Simulation summary

Q: What does LDA give for the point defect Ni_Li in ferroelectric LiNbO₃ (1 in 8)?
A: The total magnetization of the cell is 1 Bohr magnetons and the largest atomic spin magnetic moment is 1.109 Bohr magnetons.

Q: What does PBEsol+D3 give for Na₄TlI₅ (Immm, orthorhombic)?
A: The reciprocal of the direction-averaged inverse hole effective mass is 0.676 m₀.

Task: estimate the LDA result for BiI₂Br (P1, triclinic).
Answer: reciprocal of the direction-averaged inverse hole effective mass 0.936 m₀, VRH shear modulus G 7.49 GPa, isotropic Young's modulus in the Voigt–Reuss–Hill (VRH) scheme 19.48 GPa, maximum phonon frequency at Γ (simulation cell) 158.0 cm⁻¹ and Poisson's ratio from the Hill-averaged bulk and shear moduli 0.300

Task: estimate the PBEsol result for Ag₇Cu₃ (P4/mmm, tetragonal).
Answer: softest optical mode frequency at q = 0 (negative if unstable) 40.88 cm⁻¹

Q: What does LDA give for the neutral point defect V_Ca in Ca₂PbI₆ (P3̄1m, trigonal) (27-atom cell, from the pure elements) (remark: doubtful: it includes the strain energy of another functional's geometry)?
A: The energy of formation is 6.84 eV.

Q: What does PBEsol give for Hf₂VIn (P4/mmm, tetragonal)?
A: The DOS within ~0.4 eV of EF is 1.108 states/eV per atom.

Task: estimate the r²SCAN+rVV10 result for MgNiO₃ (R3̄, rhombohedral) (remark: doubtful).
Answer: reciprocal of the direction-averaged inverse hole effective mass 5.231 m₀

Q: What does r²SCAN+D3(BJ) give for the (100) facet of RbLiWO₄ (I4̄, tetragonal) (14.4 Å film)?
A: The computed band gap Eg is 5.07 eV.

Task: estimate the r²SCAN result for Fe₄Si₃Ge (Im3̄m, cubic).
Answer: VRH shear modulus G 107.8 GPa, isotropic Young's modulus in the Voigt–Reuss–Hill (VRH) scheme 283.0 GPa, energy of mixing ΔE_mix (reference states: FeSi and FeGe, both in space group Pm3̄m) 32.84 meV/atom, Poisson's ratio from the Hill-averaged bulk and shear moduli 0.313, longitudinal wave velocity of the polycrystalline aggregate 7.271 km/s and transverse sound velocity vt of the polycrystalline aggregate 3.792 km/s

Q: What does PBEsol give for the neutral point defect La_Sr in SrLaAsS (R3m, rhombohedral) (28-atom cell, from the pure elements)?
A: The energy of formation is -0.51 eV.

Q: What does HSE06 give for NaBa2O6I (Fm-3m)?
A: The computed band gap Eg is 4.58 eV.

Measurements on Au5Sn (R32) find a volume of 17.88 Å³/atom (diffraction).
Q: What does PBEsol give for Au5Sn (C2/m)?
A: The cell volume per atom is 17.9 Å^3/atom.

Q: What does HSE06 give for the point defect In_V in Rb₂VCl₅Br (I4mm, tetragonal) (1 in 4)?
A: The DOS within ~0.4 eV of EF is 0.024 states/eV per atom, the spin polarization around the Fermi energy is 2.81 %, the total magnetization of the cell is 2 Bohr magnetons and the largest atomic spin magnetic moment is 0.988 Bohr magnetons.

Task: estimate the PBEsol result for the (110) facet of MgHfNiCu (F4̄3m, cubic) (8.8 Å film).
Answer: E_surf 1.68 J m⁻²

Q: What does r²SCAN give for ScPdSn (P-62m)?
A: The cell volume per atom is 19.5 Å^3/atom.

Task: estimate the PBEsol result for MgCdCoAs2O8 (P1) (remark: doubtful: the cell and its end members may not have kept one structure).
Answer: energy of mixing ΔE_mix (reference states: Mg₂CoAs₂O₈ and Cd₂CoAs₂O₈, both in space group P1̄) 1.516 meV/atom

Task: estimate the r²SCAN result for the neutral point defect V_Sr in Sr₃MgO (Pm3̄m, cubic) (40-atom cell).
Answer: average displacement of first-nearest-neighbor atoms away from the defect site 0.211 Å and largest host-atom relaxation distance 0.211 Å

Task: estimate the r²SCAN result for ScHfSb (P4/nmm).
Answer: lattice parameter a 4.202 Å and cell parameter along the c axis 7.761 Å

Task: estimate the PBEsol result for the neutral point defect Hᵢ in Mg₁₄YSn (P6̄m2, hexagonal) (32-atom cell).
Answer: DOS within ~0.4 eV of EF 0.487 states/eV per atom

Task: estimate the HSEsol result for the (100) surface of MoAlSb (I4mm) (8.6 Å film).
Answer: DOS within ~0.2 eV of EF 0.396 states/eV per atom

Task: estimate the SCAN+rVV10 result for the (112̄0) facet of MgPbSSe (P6̄m2, hexagonal) (4.0 Å film).
Answer: EA 3.30 eV

Task: estimate the HSE06 result for the (001) facet of Pb₂SO₄F₂ (C2/c, monoclinic) (12.3 Å film).
Answer: EA 1.41 eV

Task: estimate the HSE06 result for the (101̄0) facet of Ca₂Mg₃Zn (P6₃/mmc, hexagonal) (15.9 Å film).
Answer: WF 3.14 eV

Q: What does PBEsol give for a neutral O vacancy (3-fold site) in TbC3O6H3 (R3m) (26-atom cell)?
A: The DOS within ~0.4 eV of EF is 0.472 states/eV per atom, the spin polarization around the Fermi energy is -96.75 %, the total magnetization of the cell is 12 Bohr magnetons and the largest atomic spin magnetic moment is 5.849 Bohr magnetons.